| compound | space group | case | theory | remark | result | expt. |
|---|---|---|---|---|---|---|
| ordered In0.5Al0.5P | #122 | based on the r2SCAN crystal structure | QSGW with the vertex | - | calculated E_gap 2.6 eV | In0.5Al0.5P (zincblende random alloy, F-43m): smallest direct gap = 2.6 eV (film, low-temperature optical absorption) |
| zircon-type TmPO4 | - | - | HSE06+D3 | the highest of several in any direction | LO phonon frequency at Γ 1228 cm⁻¹ | - |
| B2 HfCo | #221 | - | vdW-DF3-opt2 | - | heat of formation -0.4 eV atom⁻¹ | formation enthalpy = -95 kJ/mol (experimental value quoted from Guo and Kleppa) |
| Y3Ga5O12 | Ia-3d | - | PBE+D3 | - | a 12.335 Å | a = 12.27 Å (garnet) |
| B2 CsI | - | - | HSE06 hybrid DFT | without LO-TO splitting | highest optical phonon frequency at Γ 48 cm⁻¹ | highest zone-centre phonon = 63.71 cm⁻¹ (measured phonon dispersion) |
| cubic Tl2Cd2(SO4)3 | - | - | HSE06+D3 | D3 may have made this false | heat of formation -1.5 eV atom⁻¹ | - |
| B1 YSb | - | - | LAK | - | atomic volume 31 A^3/atom | volume = 29.28 Å³/atom (diffraction) |
| BeAl6O10 | #14 | - | r²SCAN0 | - | a 8.864 Å; length of lattice vector b 13.726 Å; c lattice constant 9.489 Å; unit-cell angle β 90.03 ° | - |